Computed values

| Formula | Space group | Method | Cell volume per atom [Å³ per atom] | experimental value |
|---|---|---|---|---|
| W6Nb4Ta14GeS3 | P4mm | DFT (r2SCAN) | 17.2 | - |
| Ni2MgO3 | R3m | r²SCAN+U | 9.2 | - |
| CoMg3O4 | I-43m | r²SCAN+U | 9.4 | - |
| NaGaO2 | Pna21 | hybrid DFT (HSE06) | 13.2 | volume 13.12 Å³/atom (diffraction) |
| Co5Na2O10 | C2/m | r²SCAN+U+rVV10 | 9.7 | - |
| Hf2O9As2 | Cmce | DFT (r2SCAN) | 14.2 | - |
| In3AsTe3 | I-43m | r²SCAN+rVV10 | 33.6 | - |
| chalcopyrite-type BeSiP2 | - | DFT (r2SCAN) | 16.7 | - |
| Rh8CsSi8 | P4/m | DFT (r2SCAN) | 17.1 | - |
| PrFe4As12 | Im-3 | DFT (r2SCAN) | 16.9 | - |
| In6Mg3Te8 | P-3m1 | r²SCAN+rVV10 | 29.6 | - |
| TcTe7S4O27F | P1 | r²SCAN+rVV10 | 14.2 | - |